DFT results

| compound | space group | case | measured | functional | remark | result |
|---|---|---|---|---|---|---|
| orthorhombic Au6Ni5 | Immm | - | - | MACE-MPA-0 (machine-learned potential) | - | incompressibility 136 GPa |
| trigonal Ta2CrGe3C6 | P3m1 | - | - | DFT-LDA | - | total magnetic moment per atom 0.15 Bohr magnetons per atom |
| monoclinic Ge2SnTe4 | C2/m | - | - | r²SCAN | - | distance from tellurium to the closest atom in its first coordination shell 2.826 Å; longest Te–neighbour distance in the first coordination sphere 3.113 Å |
| PbZnSe2 | I-42d | - | - | r²SCAN | doubtful: it relaxed to a cell whose proportions differ from the given one's by over 8% | CBM effective mass 0.42 mₑ |
| LiSr2AgO4 | P4/mmm | - | - | r²SCAN | doubtful | harmonic mean of the directional hole effective masses 1.016 mₑ |
| monoclinic NbPt3 | P2_1/m | -3.6% biaxial strain in the (010) plane | - | AM05 | - | near-Fermi-level density of states (DOS, window half-width ≈ 0.4 eV) 0.534 states/eV per atom |
| orthorhombic VFeRhPt | Pmmm | at 12 GPa | - | GGA-PBEsol | doubtful | V/N 12.5 A^3/atom |
| trigonal CrV2MoN4 | P-3m1 | -1% biaxial strain in the (0001) plane | - | GGA-PBEsol | - | near-Fermi-level density of states (DOS, window half-width ≈ 0.2 eV) 0.371 states/eV per atom; strain energy 4.446 meV atom⁻¹; average in-plane stress (tensile positive) -8.109 GPa |
| rhombohedral Cd2Hg2SeTe3 | R-3m | - | - | HSE | doubtful | near-Fermi-level density of states (DOS, window half-width ≈ 0.2 eV) 0.352 states/eV per atom |
| rhombohedral RaNiCl6 | R-3m | - | - | GGA-PBEsol | - | V/N 23.9 A^3/atom |
| tetragonal Co3Ni2Si5 | P4/mmm | - | - | DFT-LDA | - | total magnetic moment per atom 0.08 Bohr magnetons per atom |
| monoclinic Sr2Pd2Ag | C2/c | - | - | rVV10 | doubtful: it includes the strain energy of another functional's geometry | total-energy difference E − E_Immm 8.49 meV atom⁻¹ |
| rhombohedral SrLa2Pd9 | R-3m | at 4 GPa | - | PET-MAD-S 1.6 (machine-learned potential) | - | V/N 18.7 A^3/atom |
| triclinic C9H8BrNO | P-1 | - | volume 10.67 Å³/atom (298 K, diffraction) | rVV10 | - | V/N 10.0 A^3/atom |
| tetragonal SrHg2Ga2 | P4/nmm | - | - | MACE-MPA-0 (machine-learned potential) | without LO-TO splitting | top zone-centre optical mode 141 1/cm |
| monoclinic C6H5ClN2O2 | Pc | - | - | HSE06+D3(BJ) | - | calculated lowest direct bandgap 2.465 eV |
| orthorhombic Hg2SeTe | Pmmn | - | - | HSE | doubtful: it includes the strain energy of another functional's geometry | ΔEf -0.07 eV atom⁻¹ |
| hexagonal Ti2Cd | P6_3/mmc | - | - | HSE03 | - | incompressibility 102 GPa |
| tetragonal AlTaNi2 | P4/mmm | - | - | r²SCAN | - | ΔEf -0.44 eV atom⁻¹ |
| HfZr6In | Amm2 | -0.8% uniaxial strain along [001] | - | GGA-PBEsol | - | calculated bandgap energy 0.00 eV |
| PbZnOTe | P63mc | - | - | MACE-MPA-0 (machine-learned potential) | - | V/N 24.5 A^3/atom |
| orthorhombic Ga7N3As3Sb | Imm2 | - | - | SOGGA11 | - | calculated bandgap energy 0.00 eV |
| cubic RuIr2Ge | Fm-3m | - | - | LDA (VWN) | - | total magnetic moment per atom 0.30 Bohr magnetons per atom |
| monoclinic Na2Li2MoO4 | C2/m | - | - | PBEsol+SOC | - | largest atomic spin magnetic moment 1.604 μB; magnitude of the largest atomic orbital magnetic moment 0.066 μB |
| trigonal AuNiCo6In4 | P3m1 | on the lattice of AuAgCo6In4 | - | GGA-PBEsol | - | total magnetic moment per atom 0.67 Bohr magnetons per atom |
| rhombohedral In2Ga3Al2P7 | R3m | -1.5% uniaxial strain along [1-100] | - | GGA-PBEsol | - | harmonic mean of the directional hole effective masses 0.283 mₑ; strain energy 1.797 meV atom⁻¹; σ (uniaxial, tension positive) -1.714 GPa |
| triclinic Cr4Al11 | P-1 | at 4 GPa | - | r²SCAN | doubtful: the cells may differ in a second way, such as a distortion that only some of them made, so their differences needn't come from the stated change | near-Fermi-level density of states (DOS, window half-width ≈ 0.4 eV) 0.403 states/eV per atom; spin polarisation near the Fermi level -24.20 %; largest atomic spin magnetic moment 1.328 μB |
| β-Zn2V2O7 | - | -3% biaxial strain in the (001) plane | - | HSE | - | CBM effective mass 1.26 mₑ |
| Bi2O2ClBr | - | freestanding sheet, +2% biaxial strain in its plane | - | HSE | - | valence band maximum below the vacuum level 8.16 eV |
| cubic TiOsFeAl | F-43m | +1.2% biaxial strain in the (001) plane | - | DFT-LDA | - | calculated bandgap energy 0.00 eV |
| MnCo3 | P63/mmc | -1% biaxial strain in the (0001) plane | - | GGA-PBEsol | - | V/N 9.8 A^3/atom |
| PtO2F | C2221 | - | - | HSE03+SOC | doubtful: it relaxed to a cell whose proportions differ from the given one's by over 8% | calculated bandgap energy 0.00 eV |